We ran DFT-PBE on cubic antiperovskite Mn3AgN and found that its ρ is 7.408 g/cm³, its average distance from each atom to its closest neighbor is 2.169 angstrom and its mean bond length at the Ag site for 12-fold coordination is 2.832 angstrom.
We ran GLLB-SC on tungsten disulphide (WS2) (P63/mmc) and found that its calculated bandgap energy is 1.36 eV. In the lab, it shows a band gap of 1.35 eV (indirect).
We ran DFT-HSE06 on ordered Si0.25Ge0.75O2 (P2) and found that its calculated bandgap energy is 4.65 eV.
We ran DFT-PBEsol on Nb incorporated on the Ti sublattice (NbTi) (next to 6 N) in Ti4CN3 (Pm-3m) (with 12.5% niobium) and found that its lattice parameter a is 4.250 angstrom, its doped-site bond distance d_avg, averaged over the 6 nearest neighbours is 2.158 angstrom and its volumetric strain based on volume per atom is 1.658 %.
We ran DFT-PBE on Sc2In2AlN5 (Imm2) and found that its average volume per atom is 11.6 Å³ per atom.
We ran DFT-PBEsol on the (1 1 0) surface plane of orthorhombic nickel monosilicide (Pnma) (film 4.2 angstroms in thickness) and found that its specific surface energy is 2.18 J/m².
When the (1 1 0) surface plane of ZrTaC2 (P4/mmm) (film 6.8 angstroms in thickness) is calculated with DFT-PBE, the average DOS within approximately ±0.2 eV of the Fermi level is 0.282 states/eV per atom.
We ran DFT-PBE on Zn incorporated on the Li sublattice (ZnLi) in lithium fluoride (LiF) (I4/mmm) (biaxial ε∥ = +0.5% on (001), doping level 1/16) and found that its substitution energy is 5.34 eV.
We ran PBE+D3(BJ) on substitutional P (PC) in a sheet of carbon (C) (1 out of 32) and found that its calculated largest gap near EF is 0.397 eV and its calculated energy of the lowest unoccupied state relative to the highest occupied state is 0.146 eV.
When Ta incorporated on the Zr sublattice (TaZr) in ZrSn2S6 (P-3m1) (1 out of 4) is calculated with RPBE (remark: doubtful), the net μ_spin per cell is 0.334 Bohr magnetons and the largest on-site spin moment is 0.120 Bohr magnetons.
When Sc2AlN3 (P-3m1) is calculated with PET-OMat-S (machine-learned potential), the average volume per atom is 10.5 Å³ per atom.
When ordered SnSe0.25S1.75 (P3m1) is calculated with rVV10, the K0 is 36 GPa.
We ran PBE+D3(BJ) on tetradymite-type Sb2SeTe2 (R-3m) and found that its lattice parameter a is 4.186 angstrom, its unit-cell edge length c is 29.32 angstrom, its ρ is 6.466 g/cm³, its average distance from each atom to its closest neighbor is 2.985 angstrom and its mean interlayer spacing ⟨d⟩ is 9.774 angstrom. In the lab, it shows a = 4.188, c = 29.937 Å (tetradymite type).
When the (1 0 0) surface plane of C54 titanium digermanide (Fddd) (film 5.0 angstroms in thickness) is calculated with DFT-PBEsol, the average distance from each atom to its closest neighbor is 2.506 angstrom, the film thickness (nucleus to nucleus) is 3.427 angstrom and the closest atom–atom distance is 2.461 angstrom.
When the (0001) surface plane of α-zirconium (P63/mmc) (film 15.4 angstroms in thickness) is calculated with EAM (force field), the specific surface energy is 1.53 J/m². Measurements on Zr (α (hcp), P63/mmc) find a mean surface energy of 1.9 J/m².
When the (11-20) surface plane of BeZrB (P-6m2) (film 8.5 angstroms in thickness) is calculated with DFT (LDA), the average DOS within approximately ±0.2 eV of the Fermi level is 0.490 states/eV per atom.
We ran HSE06@PBE on the (0 1 0) surface plane of digallium tritelluride (Ga2Te3) (Cc) (film 6.4 angstroms in thickness) and found that its calculated bandgap energy is 1.20 eV. When bulk Ga2Te3 (F-43m) is measured, the band gap is 1.1 eV (298 K).
We ran DFT-r2SCAN on Sb incorporated on the Te sublattice (SbTe) (site 6 of 6) in ordered MoSe0.5Te1.5 (P3m1) (1 out of 18) (remark: doubtful: the moment doesn't fit the electron count, so bands are partly filled on this k-mesh) and found that its net μ_spin per cell is 0.618 Bohr magnetons and its largest on-site spin moment is 0.062 Bohr magnetons.
When TaReSi4 (C2/m) is calculated with PET-MAD-S 1.6 (machine-learned potential) (remark: without LO-TO splitting), the highest phonon wavenumber at q = 0 (without LO–TO splitting) is 400 cm-1.
When In substituting for Cr in CrMn2Te3 (P-1) (1 in 4) is calculated with DFT-PBEsol, the lattice parameter a is 4.041 angstrom, the b-axis lattice constant is 6.201 angstrom, the unit-cell edge length c is 10.73 angstrom, the doped-site bond distance d_avg, averaged over the 8 nearest neighbours is 2.981 angstrom and the volumetric strain based on volume per atom is 5.053 %.
When the (010) surface of Si2N2O (Cmc21) (8.3 Å film) is calculated with DFT (LDA) (remark: doubtful: it includes the strain energy of another functional's geometry), the specific surface energy is 2.35 J/m².
We ran MACE-MPA-0 (machine-learned potential) on Ru3NiPt2Al6 (Cmmm) and found that its K0 is 204 GPa.
When N substituting for S (next to 4 Zn) in CdZn3S2Se2 (P3m1) (1 in 8) is calculated with DFT-PBE, the lattice parameter a is 3.954 angstrom, the unit-cell edge length c is 13.34 angstrom, the doped-site bond distance d_avg, averaged over the 4 nearest neighbours is 2.004 angstrom and the volumetric strain based on volume per atom is -3.196 %.
We ran PBEsol+D3(BJ) on neutral interstitial Cu (Cu(i)) in CuAu-ordered GaP0.5As0.5 (32-atom supercell, referenced to the pure elements) (remark: doubtful: it includes the strain energy of another functional's geometry) and found that its ΔEf is 2.17 eV.
We ran DFT-PBE on the (1 0 0) surface plane of HfNiSi2 (Pmn21) (film 5.8 angstroms in thickness) and found that its specific surface energy is 1.40 J/m².
We ran PBE+D3 on a neutral Sb vacancy (VSb) (site 3 of 3) in a sheet of BiSb3Te6 (20-atom supercell, referenced to the pure elements) (remark: doubtful: it includes the strain energy of another functional's geometry) and found that its ΔEf is 1.89 eV.
When the (100) surface of Mn2HgS3 (Imm2) (4.1 Å film) is calculated with revPBE, the largest on-site spin moment is 4.551 Bohr magnetons.
We ran DFT-r2SCAN on the (0 1 0) surface plane of ordered Ta0.25Nb0.75O2 (Cmmm) (film 7.0 angstroms in thickness) and found that its work function Φ is 3.81 eV.
When the (11-20) surface plane of PdNi (R-3m) (film 8.1 angstroms in thickness) is calculated with DFT-PBE, the work function Φ is 4.66 eV.
When a slab cut parallel to the (001) plane of strontia (SrO) (roughly 13 Å in thickness, outermost Sr sites occupied by Cd) is calculated with HSE03, the ionization potential (IP) is 6.28 eV.
When chalcopyrite AGS is calculated with DFT (LDA), the average volume per atom is 20.5 Å³ per atom. As measured, it has a volume of 21.30 Å³/atom (diffraction).
We ran DFT-PBE on the (010) surface of monoclinic ZrO2 (P21/c) (10.5 Å film) and found that its average distance from each atom to its closest neighbor is 2.044 angstrom, its film thickness (nucleus to nucleus) is 9.469 angstrom and its closest atom–atom distance is 1.927 angstrom.